{"compound": "SrPd2As2", "space_group": "I4/mmm", "method": "GGA-PBEsol", "volume [Å³ per atom]": 19}
{"compound": "rock salt TlBr(110)", "space_group": "No. 225", "system": "4.6 Å thin film", "method": "PW91", "theoretical smallest direct gap [eV]": 3.463, "observed": "bulk TlBr (CsCl structure, Pm-3m): smallest direct gap 3.02 eV (4.2 K, X6+ to X6-)"}
{"compound": "AlCu", "space_group": "R-3m", "system": "(10-11) surface, 4.8 Å film", "method": "GGA-PBE", "remark": "doubtful", "density of states within about 0.2 eV of the Fermi level [states/eV per atom]": 0.483}
{"compound": "Ga3AlPAs3", "space_group": "No. 38", "system": "neutral Al vacancy (V_Al), calculated in a cell of 32 atoms", "method": "GGA-PBE", "theoretical widest gap near the Fermi level [eV]": 0.388, "theoretical gap between filled and empty levels [eV]": 0.000}
{"compound": "In2Ga2AlSb3As2", "space_group": "Cm", "method": "GGA-PBE", "mean distance from Sb to its 4 nearest neighbours [Å]": 2.741, "mean distance from As to its 4 nearest neighbours [Å]": 2.610}
{"compound": "CdMg3SeTe3", "space_group": "No. 25", "method": "GGA-PBEsol", "volume [Å³ per atom]": 32}
{"compound": "wurtzite LiBr(10-10)", "system": "14.3 Å thin film", "method": "GGA-PBEsol", "ionization potential [eV]": 7.1}
{"compound": "NaLiTa2O4", "space_group": "No. 164", "system": "neutral Na on the Ta site (Na_Ta), biaxial ε∥ = -0.8% on (0001), 32 atoms/cell", "method": "GGA-PBE", "mean outward shift of the defect site's first shell of neighbours [Å]": 0.054, "largest shift of a host atom [Å]": 0.088}
{"compound": "Ag3In4Sb", "space_group": "No. 6", "system": "Pb on the Ag site (Pb_Ag) (next to 1 Ag and 6 In), 16.7% Pb-doped", "method": "r²SCAN", "density of states within about 0.4 eV of the Fermi level [states/eV per atom]": 0.353}
{"compound": "GdYGe2", "space_group": "No. 38", "method": "PET-OMat-S (machine-learned potential)", "remark": "without LO-TO splitting", "highest zone-center phonon frequency [cm⁻¹]": 192}
{"compound": "SnBiSbTe4", "space_group": "R-3m", "method": "rVV10", "volume [Å³ per atom]": 35}
{"compound": "ZnPb2SnO5", "space_group": "No. 156", "method": "rev-vdW-DF2", "lattice constant a [Å]": 3.349, "lattice constant c [Å]": 14.85}
{"compound": "YAlGe", "space_group": "No. 63", "method": "PET-OMat-S (machine-learned potential)", "volume [Å³ per atom]": 20, "observed": "volume 20.31 Å³/atom (diffraction)"}
{"compound": "CuAg5GaSn", "space_group": "No. 38", "method": "r²SCAN", "density [g/cm³]": 9.563, "mean distance to the nearest neighbour [Å]": 2.839, "lattice constant a [Å]": 4.611, "lattice constant b [Å]": 5.828, "lattice constant c [Å]": 10.23, "mean distance from Cu to its 12 nearest neighbours [Å]": 2.886}
{"compound": "CrB-type NiB(001)", "system": "7.4 Å thin film", "method": "MACE-MPA-0 (machine-learned potential)", "surface energy [J/m²]": 2.8}
{"compound": "rock salt ZrN", "method": "GGA-PBEsol", "volume [Å³ per atom]": 12, "observed": "volume 11.99 Å³/atom (diffraction)"}
{"compound": "Ag2In2SeS3", "space_group": "No. 5", "method": "GGA-PBE", "remark": "doubtful: the gap is so narrow that the bands may be inverted", "mean electron effective mass [electron masses]": 0.06}
{"compound": "δ-AuSn", "space_group": "No. 194", "method": "GGA-PBE", "density of states within about 0.4 eV of the Fermi level [states/eV per atom]": 0.350}
{"compound": "orthorhombic MnP", "space_group": "Pnma", "system": "(001) surface, 8.8 Å film", "method": "MS2", "net magnetic moment [μB per atom]": 0.9}
{"compound": "Li3TaO4", "space_group": "No. 31", "system": "neutral Li on the Ta site (Li_Ta), 32-atom supercell, elemental reference states", "method": "SevenNet-l3i5+D3(BJ) (machine-learned potential)", "formation energy [eV]": 12.4}
{"compound": "AlGaP2", "space_group": "P3m1", "system": "(11-20) surface, 3.9 Å film", "method": "GGA-PBE", "surface energy [J/m²]": 0.6}
{"compound": "CsRbSb2O6", "space_group": "No. 225", "method": "SevenNet-0 (machine-learned potential)", "shear modulus (Hill average) [GPa]": 86.94, "Young's modulus (Hill average) [GPa]": 208.7, "highest zone-centre vibration of the computed cell [cm⁻¹]": 660.2, "energy of mixing from CsSbO3 and RbSbO3 in the Pm-3m structure [meV/atom]": 6.726, "Poisson's ratio (Hill average)": 0.200, "longitudinal speed of sound in a polycrystal [km/s]": 5.962}
{"compound": "TiMoN2", "space_group": "No. 187", "method": "GGA-PBEsol", "bulk modulus [GPa]": 331}
{"compound": "ZrO2", "space_group": "No. 68", "system": "Nb on the Zr site (Nb_Zr), +1.5% biaxial strain in the (110) plane, 1/8 doping", "method": "optB86b-vdW", "net spin moment of the cell [μB]": 1, "largest spin moment on one atom [μB]": 0.801}
{"compound": "ZrPtSe2Te2", "space_group": "No. 6", "system": "free-standing 2D crystal, 2 layers thick", "method": "PBE+D3(BJ)", "theoretical band gap [eV]": 0.0}
{"compound": "MoCo", "system": "thin (101)-oriented layer, ~8 Å thick ({111} of the parent cubic lattice), outermost Co replaced by Ir", "method": "GGA-PBEsol", "mean distance to the nearest neighbour [Å]": 2.568, "height between the outermost atoms [Å]": 6.449, "distance from a replaced site to the nearest atom of the rest of the film [Å]": 2.600}
{"compound": "Li4CaMgSi2", "space_group": "R3m", "system": "(11-20) surface, 9.0 Å film", "method": "r2SCAN+D4", "electron affinity [eV]": 3.1}
{"compound": "B3 AlP(110)", "system": "7.7 Å thin film", "method": "GGA-PBEsol", "electron affinity [eV]": 4.5}
{"compound": "ordered AlP0.5As0.5(11-20)", "space_group": "No. 160", "system": "7.9 Å thin film", "method": "LDA", "ionization potential [eV]": 5.6}
{"compound": "CdCu3O4", "space_group": "No. 156", "system": "neutral Cu vacancy (V_Cu) (site 3 of 3), calculated in a cell of 32 atoms", "method": "GGA-PBE", "density of states within about 0.4 eV of the Fermi level [states/eV per atom]": 0.840, "spin polarisation near the Fermi level [%]": -27.95, "net spin moment of the cell [μB]": 8.819, "largest spin moment on one atom [μB]": 0.511}
{"compound": "ordered Sn0.5Ge0.5O2(010)", "space_group": "No. 65", "system": "6.6 Å thin film", "method": "vdW-DF2", "electron affinity [eV]": 6.8}
{"compound": "alpha-Nb2C", "space_group": "No. 62", "method": "PET-MAD-S 1.6 (machine-learned potential)", "volume [Å³ per atom]": 14}